HSE06@PBE gives a free-standing 2D crystal of Bi3Sb3Se2STe6 (remark: doubtful: the step to a band edge, which was taken from another method's bands, may not hold here) a calculated VBM–CBM gap of 1.30 eV. GGA-PBE predicts that the (110) facet of AgPS3 (C2/m) (22.6 Å thick film) has a surface energy per unit area of 0.05 J/m². PBE0@PBE predicts that a neutral Se-on-Te antisite in a sheet of InGaSeTe (36-atom cell) has a calculated largest energy gap near the Fermi level of 2.107 eV and a calculated gap between the highest occupied and lowest unoccupied levels of 2.107 eV. GGA-PBE predicts that paraelectric CsH2PO4 has a cell volume per atom of 15.4 Å³ per atom. In the lab, it shows a volume of 14.67 Å³/atom (diffraction). GGA-PBE predicts that the (110) facet of CsCl-type YCu (7.3 Å thick film) has a work function Φ of 3.21 eV. r²SCAN predicts that WGe (P213) has a ΔEf of 0.16 eV per atom. LDA gives Li2SeS (P63mc) a calculated VBM–CBM gap of 0.29 eV. MACE-MPA-0+D3(BJ) (machine-learned potential) predicts that a neutral titanium-site vacancy (site 2 of 2) in ZrTi3O8 (Cmmm) (relative to the pure elements, supercell of 24 atoms) has a formation enthalpy of 14.77 eV. PET-MAD-S 1.6 (machine-learned potential) predicts that a neutral N vacancy (next to 6 Ti) in Ti2SnCN2 (P3m1) (24-atom cell, from the pure elements) has a formation enthalpy of 3.66 eV. GGA-PBEsol predicts that cadmium at the bismuth position in mullite-type Bi2Al4O9 (1/4 substitution) (remark: doubtful: the moment doesn't fit the electron count, so bands are partly filled on this k-mesh) has a cell spin magnetic moment of 0.879 Bohr magnetons and a largest on-site spin moment of 0.153 Bohr magnetons. r²SCAN predicts that the (110) facet of zinc-blende SiGe (9.9 Å film with H-terminated surfaces) has an ionization potential of 4.63 eV. PBE0@PBE predicts that the (110) facet of GaSb-I (17.1 Å thick film) has an ionization potential of 5.06 eV. In the lab, it shows an ionisation energy of 4.76 eV (single crystal, (110) face, photoelectric threshold). GGA-PBEsol predicts that C14 ZrAl2 (P63/mmc) has a density of electronic states g(E) within roughly 0.4 eV on either side of the Fermi level of 0.376 states/eV per atom. LAK predicts that In4As3Sb (P-43m) has a cell volume per atom of 31.8 Å³ per atom. PET-OMat-S (machine-learned potential) gives a neutral indium-site vacancy (next to 1 P and 3 Sb) in In2PSb (P3m1) (relative to the pure elements, supercell of 36 atoms) a formation enthalpy of 1.83 eV. LDA gives the (010) surface of ZrTiSi2 (Pmc21) (5.1 Å film) a surface energy per unit area of 2.61 J/m².